Simulation summary

PBE+U run on Tl2V3BiO8 in No. 12 finished: maximum site-projected spin moment = 1.890 μ_B
PET-OMat-S (machine-learned potential) run on HfZrN in No. 6, -0.75% biaxial strain in the (001) plane finished: strain energy Es = 1.898 meV per atom, avg. in-plane stress (+ = tension) = -0.030 GPa
MEAM (force field) run on rock-salt TiN in Fm-3m, -0.5% uniaxial strain along [001] (remark: without LO-TO splitting) finished: highest phonon wavenumber at q = 0 (without LO–TO splitting) = 476 cm^-1
PET-MAD-S 1.6 (machine-learned potential) run on PbSnBi2 in No. 187 finished: formation enthalpy = 0.2 eV per atom
PET-OMat-S (machine-learned potential) run on Sr2AlSbO6 in No. 225, +2.25% uniaxial strain along [110], other dimensions held finished: strain energy Es = 5.488 meV per atom, stress along the uniaxial loading direction (positive for tension) = 6.294 GPa
r2SCAN+rVV10 run on Na2CoSnO4 in No. 12, +2% biaxial strain in the (001) plane, other dimensions held finished: magnetic moment per atom = 0.4 μ_B/atom
DFT-LDA run on HgZnSe2 in No. 115 (remark: doubtful: it includes the strain energy of another functional's geometry) finished: energy per atom referenced to the P-3m1 structure = -148.7 meV per atom
PBE+D3(BJ) run on GeSe2 in P-3m1 finished: V/N = 22 Å³/atom
r2SCAN meta-GGA run on delta-tungsten mononitride in No. 187 finished: V/N = 10 Å³/atom; vs experiment: volume 10.23 Å³/atom (diffraction)
DFT (PBEsol) run on Sr2HfSnO6 in No. 87 finished: ρ_calc = 7.072 g cm⁻³, average distance from each atom to its closest neighbor = 2.164 Å, a-axis length = 5.698 Å, length of lattice vector c = 8.221 Å, average of the 6 shortest interatomic distances from the Hf site = 2.056 Å
PET-OMat-S (machine-learned potential) run on PtPd2Ni5Si8 in No. 6 finished: V/N = 13 Å³/atom
DFT (PBEsol) run on defect chalcopyrite zinc gallium selenide, +1% biaxial strain in the (001) plane finished: direction-averaged hole mass mh (harmonic mean) = 0.274 m₀, strain energy Es = 0.726 meV per atom, avg. in-plane stress (+ = tension) = 0.581 GPa
r2SCAN meta-GGA run on rutile tin dioxide, -0.75% uniaxial strain along [100] finished: V/N = 12 Å³/atom; vs experiment: unstrained SnO2 (P42/mnm): volume 11.91 Å³/atom (diffraction)
MACE-MPA-0+D3(BJ) (machine-learned potential) run on Sn3GeSe8 in No. 10, +2% uniaxial strain along [100] finished: V/N = 25 Å³/atom
revPBE run on NbTi3O8 in No. 12 finished: formation enthalpy = -2.8 eV per atom
DFT-LDA run on PZT 50/50 in No. 25, +4.5% biaxial strain in the (001) plane (remark: doubtful: the cells may differ in a second way, such as a distortion that only some of them made, so their differences needn't come from the stated change) finished: direction-averaged hole mass mh (harmonic mean) = 0.517 m₀